## Ca2LiGe (space group #216)
MS2 results
average volume per atom: 24 Å3/atom

## La2IrIn8 (space group P4/mmm)
r2SCAN meta-GGA results
average volume per atom: 25 Å3/atom
experimental value: volume 24.79 Å³/atom (293 K, diffraction)

## NaZnCO3F (space group #187), under 6 GPa
DFT-LDA results
average volume per atom: 10 Å3/atom

## W6Cr7 (space group #166)
MACE-MPA-0 (machine-learned potential) results
average volume per atom: 14 Å3/atom

## Hg4SSe2Te (space group Cm)
Stillinger-Weber (force field) results
average volume per atom: 29 Å3/atom

## SbGaSe2Te (space group #160)
PBE+D3(BJ) results
average volume per atom: 26 Å3/atom

## chalcopyrite MgSiN2 (space group I-42d)
PW91 results
average volume per atom: 11 Å3/atom

## CuSe (space group #59)
PBE+D3(BJ) results
average volume per atom: 17 Å3/atom
experimental value: CuSe (P63/mmc): volume 19.31 Å³/atom (diffraction)

## t-HfO2
DFT (PBE) results
average volume per atom: 11 Å3/atom
experimental value: HfO2 (P21/c): volume 11.53 Å³/atom (diffraction)

## SnS2 (space group #72)
r²SCAN+D3(BJ) results
average volume per atom: 29 Å3/atom

## NaLaZr2O6 (space group #44)
r2SCAN meta-GGA results
average volume per atom: 14 Å3/atom

## OsSe2 (space group #58)
DFT (PBE) results
average volume per atom: 19 Å3/atom
experimental value: OsSe2 (Pa-3): volume 17.52 Å³/atom (diffraction)

## ZrPt2NiSi4 (space group #6), under uniaxial strain of -2.4% in the [001] direction
DFT (PBEsol) results
average volume per atom: 15 Å3/atom

## TaNbO5 (space group #11), ε_biax = +1.5% in the (001) plane
PET-OMAD-S (machine-learned potential) results
average volume per atom: 14 Å3/atom

## Mg3ZnO4 (space group #65), under uniaxial strain of +1.5% in the [100] direction
MACE-MPA-0 (machine-learned potential) results
average volume per atom: 10 Å3/atom

## TiTa5Ru6 (space group #10)
PET-OMAD-S (machine-learned potential) results
average volume per atom: 15 Å3/atom

## CsCl-type LiAu (space group #221)
MACE-MPA-0 (machine-learned potential) results
average volume per atom: 15 Å3/atom

## NbN (space group I41md)
PET-MAD-S 1.6 (machine-learned potential) results
average volume per atom: 11 Å3/atom
experimental value: NbN (Fm-3m): volume 10.47 Å³/atom (diffraction)

## SrC2N2S2 (space group #15), under uniaxial strain of -2.4% in the [010] direction
DFT (PBEsol) results
average volume per atom: 18 Å3/atom
experimental value: unstrained SrC2N2S2 (C2/c): volume 19.12 Å³/atom (diffraction)

## Ni4GeSi3 (space group P21)
CHGNet 0.3.0 (machine-learned potential) results
average volume per atom: 13 Å3/atom

## CsNaPb2Cl6 (space group #123)
DFT (PBE) results
average volume per atom: 38 Å3/atom

## NaLiNbSe2 (space group #156)
PBE+D3(BJ) results
average volume per atom: 21 Å3/atom

## Hf3ZrN2 (space group #38), under 5 GPa
PET-OMat-S (machine-learned potential) results
average volume per atom: 15 Å3/atom

## Al5SbAs4 (space group #160)
DFT (PBEsol) results
average volume per atom: 24 Å3/atom

## TaNb3Sb4 (space group #25)
MACE-MPA-0+D3(BJ) (machine-learned potential) results
average volume per atom: 21 Å3/atom

## Pb6S5Se (space group C2/m)
DFT-LDA results
average volume per atom: 25 Å3/atom

## RuIrO4 (space group #65), ε_biax = -1.5% in the (100) plane
DFT (PBEsol) results
average volume per atom: 10 Å3/atom

## HfZr4O10 (space group #166), under 5 GPa
DFT (PBEsol) results
average volume per atom: 11 Å3/atom

## Ag2YInSe4 (space group #82)
revPBE results
average volume per atom: 31 Å3/atom

## 2H-SiC (space group #186), wurtzite starting geometry
DFT-LDA results
average volume per atom: 10 Å3/atom
experimental value: volume 10.34 Å³/atom (diffraction)

## VP2O7 (space group #14), ε_biax = -1.6% in the (001) plane
DFT (PBEsol) results
average volume per atom: 13 Å3/atom
experimental value: unstrained VP2O7 (P21): volume 12.38 Å³/atom (diffraction)

## Zn4S3Se (space group #65)
DFT (PBEsol) results
average volume per atom: 16 Å3/atom